r2SCAN meta-GGA predicts that the tungsten zirconium silicide WZrSi₂ (space group #44) has a cell volume per atom of 16.6 A^3/atom.
LAK gives the indium telluride In₃Te (space group #166) a cell volume per atom of 33.6 A^3/atom.
DFT (PBEsol) gives ordered Ge₀.₅Si₀.₅C (space group #115) (biaxially strained by +1% in the (001) plane) a cell volume per atom of 11.2 A^3/atom.
GFN1-xTB (tight binding) gives ordered AlP₀.₅As₀.₂₅Sb₀.₂₅ (space group #156) a cell volume per atom of 22.3 A^3/atom.
EAM (force field) predicts that Mg₂PtCu intermetallic (space group #225) has a cell volume per atom of 17.5 A^3/atom.
r2SCAN meta-GGA predicts that tetragonal PbTiO3 (space group P4mm) has a cell volume per atom of 13.2 A^3/atom. In the lab, it shows a volume of 12.68 Å³/atom (298 K, diffraction).
HSE06 hybrid DFT gives the thallium gallium aluminum nitride TlGa₃Al₂N₆ (space group #156) a cell volume per atom of 11.9 A^3/atom.
optB88-vdW predicts that MgS (space group P42/mnm) (at 6 GPa) has a cell volume per atom of 16.9 A^3/atom. As measured, MgS (Fm-3m) at ambient pressure has a volume of 17.61 Å³/atom (diffraction).
DFT-LDA gives HfSnPt2Se8 (space group P2/m) (+2.4% uniaxial strain along [100]) a cell volume per atom of 22.1 A^3/atom.
HSE06 hybrid DFT gives TiAl₃ (titanium trialuminide) (space group #69) a cell volume per atom of 15.7 A^3/atom.
PET-OMAD-S (machine-learned potential) predicts that ordered In₀.₇₅Al₀.₂₅P₀.₂₅As₀.₇₅ (space group #160) has a cell volume per atom of 26.1 A^3/atom.
DFT (PBEsol) predicts that the barium ruthenium tin oxide Ba₂RuSnO₆ (space group #123) has a cell volume per atom of 13.3 A^3/atom.